Compound  Space group  measured  Functional  Remark  Formation energy [eV/atom]
Cd2 Eu1 P2  P-3m1, #164  -  r²SCAN+D4  -  -0.76
rock-salt SrTe  Fm-3m, #225  -  BEEF-vdW  -  -1.80
K2 O3 Si1  P2_1/c, #14  K2 O3 Si1 (phase not stated): formation enthalpy -365.9 kcal/mol (298 K)  RPBE  it relaxed far from the starting structure  -2.19
Ba1 Fe2 Se3  Pnma, #62  -  GGA-PBE  -  -0.87
TlAgSe2  P-31m  -  r²SCAN+rVV10  -  0.07
D024 TiPd3  P6_3/mmc, #194  formation enthalpy -260 kJ/mol  GGA-PBE  -  -0.65
Gd2 O3  Ia-3, #206  formation enthalpy -1826.9 kJ/mol, or -3.7869 eV/atom (298.15 K)  GGA-PBEsol  -  -3.54
LiSrBO3  P21/c  -  vdW-DF3-opt2  -  -2.83
Ta4AlC3 MAX phase  -  -  r²SCAN+rVV10  -  -0.61
rock-salt TiC  Fm-3m, #225  formation enthalpy -184.5 kJ/mol (298 K)  RPBE  -  -0.78
ZnSeO3  Pbca  ZnSeO3 (α): formation enthalpy -636.8 kJ/mol, or -1.32 eV/atom (single crystal, 298.15 K, solution calorimetry)  rVV10  -  -1.18
In6 S7  P2_1/m, #11  -  revTPSS  -  -0.55